Ca3SbH(BH4)2 (space group P21) was studied in r2SCAN meta-GGA, where its volume equals 13.3 Å³ per atom. Within r²SCAN+D3, Ba2N (space group R-3m) is found to have a volume of 34.8 Å³ per atom. Measurements on it find a volume of 35.03 Å³/atom (293 K, diffraction).